Computed values

tetragonal Ba3In2O6 in I4/mmm, no. 139, -2.4% biaxial strain parallel to (001), zero out-of-plane strain / r²SCAN / median of the optical transition energies 8.601 eV / elastic strain energy 18.30 meV atom⁻¹ / avg. in-plane stress (+ = tension) -7.053 GPa
tetragonal Co3Al4 in I4/mmm, no. 139, (001) plane strained biaxially by +1.5% / r²SCAN / electronic density of states near the Fermi level (within about 0.2 eV) 0.258 states/eV per atom / spin polarisation near the Fermi level -4.74 % / maximum atom-resolved spin moment 1.557 μ_B
tetragonal TiFeGa in I4mm, no. 107, keeping the VFeGa lattice / r²SCAN / bulk modulus 237 GPa
hexagonal Sr2Ag2PSb in P-6m2, no. 187, (10-10) plane strained biaxially by +1.5% / HSE06 / elastic strain energy 3.333 meV atom⁻¹ / avg. in-plane stress (+ = tension) 1.313 GPa
tetragonal VCrIr6 in P4/mmm, no. 123 / LDA (remark: doubtful: it includes the strain energy of another functional's geometry) / E_f -0.3 eV/atom
Y3CuS6 in P-1 / MACE-MPA-0 (machine-learned potential) / lowest zone-center optical phonon frequency (negative if imaginary) 51.71 1/cm
tetragonal Ti3Pd5 in P4/mmm, no. 123, +1.2% axial strain in the [100] direction / optB88-vdW / electronic density of states near the Fermi level (within about 0.2 eV) 0.706 states/eV per atom
tetragonal Hg4Ag3 in I4/mmm, no. 139 / r²SCAN / volume 20 Å^3/atom
triclinic C14H4S12 in P-1, no. 2, +2.4% biaxial strain parallel to (010), zero out-of-plane strain / LDA / effective mass of electrons 2.52 m_e
hexagonal KCdCO3F in P-6m2, no. 187, at a pressure of 3 GPa / LDA / computed min. direct gap 1.927 eV; vs experiment: KCdCO3F (P-6m2) at ambient pressure: optical gap 5.11 eV (powder, diffuse reflectance)
urea phase IV (CH4N2O), at a pressure of 1 GPa / PBEsol+D3(BJ) / lowest zone-center optical phonon frequency (negative if imaginary) 111.6 1/cm
orthorhombic Mg3RuPd2InPb2 in Amm2, no. 38 / r²SCAN+rVV10+SOC / E_f -0.3 eV/atom
monoclinic AgAuN2O6 in P2, no. 3 / sX-LDA / computed min. direct gap 3.356 eV
tetragonal Rb2TiBrCl5 in I4mm, no. 107, +0.75% axial strain in the [110] direction / PBEsol / elastic strain energy 0.062 meV atom⁻¹ / stress along the uniaxial loading direction (positive for tension) 0.099 GPa
tetragonal Cs4RbAuO2Te in P4/mmm, no. 123 / SevenNet-0 (machine-learned potential) / c44 5.16 GPa / Poisson's ratio from the Hill-averaged bulk and shear moduli 0.313 / longitudinal wave speed cL in a polycrystal 2.316 km/s / aggregate shear-wave velocity VS 1.208 km/s / elastic-constant Debye temperature TD 118.1 K
monoclinic YMn3Ga9 in C2/m, no. 12, +1.5% axial strain in the [001] direction / PBEsol / first-shell Mn bond distance (max.) 2.703 Å / strain averaged over the two transverse directions -0.528 %